Computed values

PBEsol gives Mn5Ge in P-3m1 a volume of 11 Å³/atom.
HSE12 predicts that delta-AuSn in P63/mmc (-0.5% uniaxial strain along [0001]) has a volume of 23 Å³/atom. As measured, unstrained AuSn (P63/mmc) has a volume of 22.35 Å³/atom (diffraction).
WC gives ordered Cd0.5Hg0.5S0.5Te0.5 in Pmm2 (+0.8% isotropic strain within the (001) plane) a volume of 30 Å³/atom.
PET-OMAD-S (machine-learned potential) predicts that SnPb3S3Se in Pmmm has a volume of 26 Å³/atom.
PET-OMAD-S (machine-learned potential) gives MgHfIrGa in F-43m a volume of 16 Å³/atom.
PBEsol gives ordered BeZn1.5Cd0.5Se2Te in P1 a volume of 23 Å³/atom.
LDA gives AlLu3 in Pm-3m a volume of 23 Å³/atom.
SevenNet-0+D3(BJ) (machine-learned potential) gives TaScSr2O6 in R-3 a volume of 13 Å³/atom.
PET-OMat-S (machine-learned potential) predicts that Mo2N (dimolybdenum nitride) in P-31m has a volume of 12 Å³/atom. Experiment gives Mo2N (I41/amd) a volume of 11.76 Å³/atom (diffraction).
HSE06 gives Ba2BiSbO6 in C2/m a volume of 16 Å³/atom. Experimentally, it has a volume of 15.54 Å³/atom (diffraction).
PET-OMAD-S (machine-learned potential) gives ordered MgSn0.5Si0.5P2 in I-4 a volume of 23 Å³/atom.
r2SCAN predicts that CuHf4GeN2 in P-6m2 has a volume of 15 Å³/atom.
r2SCAN gives IrO2 (iridium dioxide) in P42/mnm a volume of 11 Å³/atom. Experimentally, it has a volume of 10.68 Å³/atom (diffraction).
r2SCAN predicts that LiAg2Al3Te6 in P31m has a volume of 27 Å³/atom.
MACE-MPA-0 (machine-learned potential) predicts that In2MgSr in Fm-3m has a volume of 28 Å³/atom.
r2SCAN+SOC predicts that Ga3RhIr2Mg3 in P-62m has a volume of 15 Å³/atom.
MS0 gives CsBi2F7 in Cmmm (at 7.5 GPa) a volume of 18 Å³/atom.
vdW-DF3-opt2 gives ordered Hg0.2Zn0.8Se0.8Te0.2 in Imm2 a volume of 25 Å³/atom.
PBEsol gives ordered LaAl0.5In0.5O3 in R-3 a volume of 12 Å³/atom.
rigid-ion Morse (force field) predicts that BaZrO3 (BZO) in Imma (remark: doubtful) has a volume of 15 Å³/atom. As measured, BaZrO3 (Pm-3m) has a volume of 14.73 Å³/atom (diffraction).
SevenNet-0 (machine-learned potential) gives Ni3In2Se2 in R-3m (at 4 GPa) a volume of 17 Å³/atom.
HSE06 gives Zr4O in Pm-3m a volume of 19 Å³/atom.
SevenNet-l3i5 (machine-learned potential) predicts that ordered Ba2Sb0.75As0.25 in Amm2 has a volume of 43 Å³/atom.
LDA predicts that AlSeAt in C2/m has a volume of 32 Å³/atom.